First-principles data

DFT (r2SCAN) predicts that orthorhombic Cs₂PbBr₃F [Immm] has a band gap Eg neglecting spin-orbit coupling (r2SCAN) of 2.86 eV.

DFT (r2SCAN) gives trigonal Cs₂Sn(NH₂)₆ [P3̄] a band gap Eg neglecting spin-orbit coupling (r2SCAN) of 3.43 eV.

DFT (r2SCAN) predicts that Pb2Rh2O7 [Fd-3m] has a band gap Eg neglecting spin-orbit coupling (r2SCAN) of 0.62 eV.

DFT (r2SCAN) gives monoclinic SiO₂ (silica) [Cm] a band gap Eg neglecting spin-orbit coupling (r2SCAN) of 6.39 eV. In experiments on SiO2 (P3121), the band gap is 8.6 eV (XPS valence edge plus core-level electron energy loss onset).

DFT (r2SCAN) predicts that orthorhombic RbTiCl₅ [Imm2] has a band gap Eg neglecting spin-orbit coupling (r2SCAN) of 2.64 eV.

DFT (r2SCAN) gives rhombohedral KNa₂ScCl₆ [R3] a band gap Eg neglecting spin-orbit coupling (r2SCAN) of 4.62 eV.

DFT (r2SCAN) gives HfSnS3 [Pnma] a band gap Eg neglecting spin-orbit coupling (r2SCAN) of 1.28 eV.

DFT (r2SCAN) gives triclinic C₁₃H₁₅NO₅ [P1̄] a band gap Eg neglecting spin-orbit coupling (r2SCAN) of 2.69 eV.